First-principles data

We ran LDA on B1 chromium monocarbide (-0.8% isotropic strain within the (110) plane) (remark: doubtful) and found that its energy relative to the unstrained structure is 2.101 meV/atom and its average in-plane stress (tensile positive) is -5.119 GPa. We ran r²SCAN on K6Hg3O (C2/m) (at 1 GPa) (remark: without LO-TO splitting) and found that its highest-frequency Γ mode without LO–TO splitting is 302 cm-1. We ran r²SCAN on Cl5 F1 K1 Na2 Pd1 (#8) and found that its lowest zone-centre optic mode frequency (negative when imaginary) is -38.38 cm-1. We ran LDA on Ga2S3 (gallium sesquisulfide) (#44) and found that its calculated min. direct gap is 1.401 eV. Measurements on Ga2S3 (monoclinic, Cc) find a band gap of 3.05 eV (single crystal, 300 K, thermoreflectance). When double perovskite Cs2NaYI6 (#225) is calculated with PBEsol, the calculated VBM–CBM gap is 3.07 eV. Experimentally, Cs2NaYI6 (P21/c) has an optical gap of 3.65 eV (powder, diffuse reflectance). We ran AM05 on Mn3 Nb2 Ti1 (#123) (uniaxial strain ∥ [100]: +0.5%) and found that its magnetic moment per atom is 0.07 Bohr magnetons per atom. We ran LAK on PdS2Cl6 (P-1) (at 4 GPa) and found that its calculated VBM–CBM gap is 1.61 eV. We ran PBEsol on Hg2 Mg2 Se3 Te1 (#156) (+2% isotropic strain within the (0001) plane) and found that its energy relative to the unstrained structure is 5.317 meV/atom and its average in-plane stress (tensile positive) is 1.440 GPa. When Br1 H1 O1 Rb2 (#11) (uniaxial strain ∥ [001]: -0.5%) is calculated with r²SCAN, the volume is 26.4 Å^3/atom. We ran HSE06+D3 on AuC4N3 (Ima2) and found that its calculated min. direct gap is 4.582 eV. We ran r²SCAN on Ca1 Li2 Si1 (#216) and found that its formation energy from the elements is -0.30 eV/atom. When Pb6STe5 (P-3m1) is calculated with PBEsol (remark: doubtful), the electron band mass is 0.12 m_0. We ran SevenNet-0 (machine-learned potential) on La1 N2 (#15) and found that its bulk modulus B is 110 GPa. When TiTaMoRh (F-43m) is calculated with HSE06 (remark: doubtful), the electronic density of states near the Fermi level (within about 0.2 eV) is 0.301 states/eV per atom. We ran HSE06 on Ti2NbCoIr2Al6 (Amm2) and found that its volume is 14.4 Å^3/atom. When Ag2 Cd1 Cl6 Ge1 (#146) is calculated with PBEsol, the electron band mass is 0.96 m_0. We ran r²SCAN on Au2 La1 P2 Sr1 (#164) and found that its electronic density of states near the Fermi level (within about 0.2 eV) is 0.344 states/eV per atom, its direction-averaged Drude plasma frequency is 2.523 eV, its unscreened plasma energy in the basal plane is 2.992 eV, its Drude plasma energy ħω_p along the c axis is 1.096 eV, its (ρλ)_avg over directions is 31.71 10⁻¹⁶ Ω m² and its basal-plane ρλ is 23.12 10⁻¹⁶ Ω m². We ran r²SCAN on Al1 In1 P1 Sb1 (#25) (external pressure of 0.5 GPa) and found that its maximum first-shell bond length around aluminum is 2.633 Å and its change in cell volume is -0.796 %. When Ca2 Pd2 Si1 (#71) is calculated with HSE06 (remark: doubtful), the electronic density of states near the Fermi level (within about 0.2 eV) is 0.326 states/eV per atom. We ran rMS-RPBEl on IrPO4 (I41md) and found that its formation energy from the elements is -0.89 eV/atom. We ran HISS on Ni6 Sb1 Si1 (#123) and found that its volume is 11.2 Å^3/atom. When Pb1 Sn1 Te3 Zn1 (#44) is calculated with HSEsol, the electronic density of states near the Fermi level (within about 0.2 eV) is 0.087 states/eV per atom. When Cd7S5Se2 (R3m) is calculated with r²SCAN (remark: without LO-TO splitting), the highest-frequency Γ mode without LO–TO splitting is 293 cm-1. When Cs2SiCl5I (I4mm) is calculated with PBEsol, the formation energy from the elements is -1.55 eV/atom. When Ba1 In1 Pd1 Zn1 (#160) is calculated with TM, the electronic density of states near the Fermi level (within about 0.2 eV) is 0.573 states/eV per atom and the mean Fermi speed is 4.608 10⁵ m/s. We ran PBEsol on C5 Si3 Ti1 W1 (#156) (uniaxial strain ∥ [11-20]: -0.8%) (remark: without LO-TO splitting) and found that its highest-frequency Γ mode without LO–TO splitting is 819 cm-1. When Hf3 Mg3 Ni1 Pd5 (#35) is calculated with SOGGA, the volume is 16.6 Å^3/atom. We ran r2SCAN+SOC on CaAg2In (Fm-3m) and found that its electronic density of states near the Fermi level (within about 0.2 eV) is 0.411 states/eV per atom and its mean Fermi speed is 8.181 10⁵ m/s. We ran r²SCAN on O1 Zr3 (#167) and found that its a-axis length is 5.657 Å, its unit-cell parameter c is 15.58 Å, its calculated density is 6.684 g cm⁻³, its mean nearest-neighbour distance is 2.270 Å and its average distance d_avg from Zr to the 2 nearest atoms is 2.270 Å. Measurements on O1 Zr3 (R-3c) find a = 5.63, c = 15.592 Å (diffraction). When Sr2Zn3CdO6 (C2) (on the lattice of Ba2Zn3CdO6) is calculated with r²SCAN, the lowest zone-centre optic mode frequency (negative when imaginary) is -72.90 cm-1. We ran rVV10 on Co2CrSe4 (P-42m) (remark: without LO-TO splitting) and found that its highest-frequency Γ mode without LO–TO splitting is 361 cm-1. When Al1 Cs1 Te2 (#5) is calculated with r²SCAN (remark: doubtful), the reciprocal of the direction-averaged inverse hole effective mass is 1.501 m_0, the shear modulus (VRH average) is 3.26 GPa, the modulus of elasticity (Hill average) is 8.30 GPa, the ν_VRH is 0.272 and the longitudinal wave velocity of the polycrystalline aggregate is 1.673 km s⁻¹.